First-principles data

[r2SCAN] Fe2Pd (P-6m2, #187): calculated band gap Eg = 0.00 eV
[HSE06@PBE] Hf2IrAgSn2 (R3m): calculated min. direct gap = 1.712 eV
[SevenNet-0 (machine-learned potential)] Ni2CuSn (R3m, #160): ΔHf = -0.11 eV/atom
[PBE] B2 NiZn, -1.2% [001] uniaxial strain (remark: without LO-TO splitting): highest optical phonon frequency at Γ = 237 cm^-1
[PBE] Zr4Co7Ge6 (Im-3m, #229), under biaxial strain of +1.2% in the (111) plane: lattice parameter a = 7.927 Å, D_calc = 8.090 g/cc, mean nearest-neighbour (NN) spacing = 2.523 Å, minimum first-shell coordination distance d_min of Co = 2.431 Å, distance from cobalt to the furthest atom in its first coordination sphere = 2.532 Å, strain perpendicular to the (111) plane = -0.665 %
[r2SCAN] LaMn2PbO6 (R32): magnetization M = 0.70 μ_B/atom [measured: La0.5Pb0.5MnO3 (alloy, R-3c): saturation moment per atom 0.63 μB (dc magnetometry)]
[PBEsol] FeF2 (P4_2/mnm, #136) (remark: not the ground state): D_calc = 4.398 g/cc, mean nearest-neighbour (NN) spacing = 2.020 Å, lattice parameter a = 5.032 Å, lattice constant c = 2.799 Å, average nearest-neighbor distance at the 6-coordinate Fe site = 2.060 Å [measured: density 4.28 g/cm³ (rutile), a = 4.69, c = 3.31 Å (rutile)]
[PBEsol] LiZnN (P-43m): electron band mass = 0.14 mₑ
[PBEsol] Pd2GeSi (Pmn2_1, #31), under biaxial strain of -0.75% in the (001) plane: volume = 15.1 Å³/atom
[PBE] LiCdPO4 (I-4), +0.8% biaxial strain in the (110) plane: min. optical phonon freq. at Γ (imag. as negative) = 131.6 cm^-1, average electronic part of the relative permittivity = 2.771, orientationally averaged refractive index in the long-wavelength limit = 1.665
[MACE-MPA-0 (machine-learned potential)] NiPd (P-6m2, #187): ΔHf = 0.09 eV/atom
[BLYP] NaGaSSe, freestanding sheet, fixed InGaSSe cell: density of states N(E) averaged over approximately EF ± 0.2 eV = 1.511 states/eV per atom